Calculated properties

At the PBEsol level, alpha-MnTe in P63/mmc, hexagonal shows an average v_F of 2.952 10⁵ m/s and a maximum local spin moment of 4.019 Bohr magnetons. When it is measured, the ordered moment is 5 μB (NiAs type, for Mn).
At the MACE-MPA-0 (machine-learned potential) level, NbRu2Ti in P4/mmm, tetragonal (remark: without LO-TO splitting) shows a highest optical phonon frequency at Γ of 279 cm⁻¹.
At the PET-OMAD-S (machine-learned potential) level, HfZrTi2Si4 in Pmmm (at 12 GPa) shows a volume of 14 Å³/atom.
According to r2SCAN, O2Ti-II has a volume of 10 Å³/atom. As measured, O2Ti (P42/mnm) has a volume of 10.38 Å³/atom (diffraction).